DFT results

With DFT (LDA), we obtain for Al₂Ge₂ReW [#99] a magnetic moment of 0.00 μB per atom.

With r2SCAN+U, we obtain for Ni₂O₇Y₂ [#227] a shear modulus of 117 GPa and a Young's modulus of 295 GPa.

Calculations on the H interstitial in LaP₂Rh₂ [#139] with DFT (r2SCAN) yield a binding energy of one added H atom of -1.00 eV, a volume that one added H atom takes up of 8.0 Å³ and a change of the cell's net moment with one H atom added of 0.06 μB.

Calculations on CuMoS₃ [#26] with DFT (r2SCAN) yield a density of 3.91 g/cm³, an energy above competing phases of 150 meV/atom and a cohesive energy of 4.23 eV/atom.

With DFT (r2SCAN), we obtain for a neutral missing S atom in K₄Pd₃S₂ [#164] a change of the net moment by a vacancy of 0.00 μB.

With DFT (r2SCAN), we obtain for ScSe [R3m] a magnetic moment of 0.00 μB per atom.

Calculations on CaN₂Ta₂ (011̄2) [#166] with DFT (r2SCAN) yield a surface energy of 1.82 J/m².

With DFT (r2SCAN), we obtain for GeNi₃Sb [#62] a formation energy of -0.22 eV per atom.

With the study of adsorption in HSE06 (starting from r2SCAN's structures), we obtain for Ge₁₁Si₆ (100) [#44] (remark: at this coverage) an adsorption energy of H by HSE06 of -0.03 eV.

With DD-r2SCANH with spin-orbit coupling, we obtain for O₃SbSc [#62] an excess of the least direct gap over the band gap by DD-r2SCANH of 0.21 eV.

With DFT (r2SCAN), we obtain for Bi₃LiO₈ [#3] a volume of 12.8 Å³ per atom.

With DFT (r2SCAN), we obtain for B₈Br₂IIr₆Pt₂ (001) [#2] a surface energy of 0.02 J/m².

Calculations on Ga₂Ge₄O₁₄Sr₃ [#150] with DFT-PBEsol yield a formation energy of -2.21 eV per atom.

Calculations on TeSe2 [C2] with DFT (r2SCAN) yield a shear modulus of 9 GPa and a Young's modulus of 22 GPa.

With hybrid DFT (HSE06), we obtain for GeS [#87] a theoretical band gap of 0.84 eV. Experiment gives GeS (orthorhombic layered alpha-GeS, Pnma) a band gap of 1.56 eV (300 K, optical absorption).

Calculations on BiClF₇Sb [#2] with HSEsol yield a formation energy of -2.22 eV per atom.

With DFT (r2SCAN), we obtain for AlF₆Rh [#225] a bulk modulus of 129 GPa.

With hybrid DFT (HSE06), we obtain for Zn15PdTe15 [Pmn21] a theoretical band gap with spin-orbit coupling of 1.46 eV.

With DFT (r2SCAN), we obtain for the (001) surface of Ca9Ge2S8 [P21/m] a work function of 3.14 eV.

Calculations on Ge₃Sc₃Ti₂ [#62] with DFT (r2SCAN) yield a mean energy of a set of vacancies of 1.74 eV.

Calculations on FInO [#59] with rev-vdW-DF2 yield a formation energy of -2.06 eV per atom.

With hybrid DFT (HSE06), we obtain for CuTa2O6 [P21/c] a magnetic moment of 0.00 μB per atom.

Calculations on the (211) surface of BaLaMgWO5N [P1] with DFT (r2SCAN) yield a surface energy of 1.33 J/m².

Calculations on Al₄FeMn₂Si₂ (110) [#139] (treated as non-magnetic) with DFT (r2SCAN) yield a surface energy of 2.21 J/m².

With DFT (r2SCAN), we obtain for Ga₈Ge (010) [#69] a surface energy of 0.41 J/m².

Calculations on CdIn₂Se₄ [#91] with r2SCAN+rVV10 yield a magnetic moment of 0.00 μB per atom.

With DFT (r2SCAN), we obtain for N₁₂Te₃Zr₁₀ [#164] a density of 6.37 g/cm³, an energy above competing phases of 87 meV/atom, a cohesive energy of 6.43 eV/atom and a states at Fermi level of 0.11 per eV per atom.

With DFT (r2SCAN), we obtain for CaAgN [I4/mmm] a density of 4.88 g/cm³, an energy above competing phases of 102 meV/atom and a cohesive energy of 3.72 eV/atom.

Calculations on N₃Ta₂ [#164] with DFT (r2SCAN) yield a magnetic moment of 0.00 μB per atom.

Calculations on As₂K₂Li₂NiS₂Sr [#51] with DFT (r2SCAN) yield a volume of 22.3 Å³ per atom.

Calculations on VO2F·H2O [P1] with r2SCAN+D4 yield a theoretical least direct gap of 2.83 eV.

Calculations on AlO₁₂ScW₃ [#198] with DFT (r2SCAN) yield a volume of 17.8 Å³ per atom.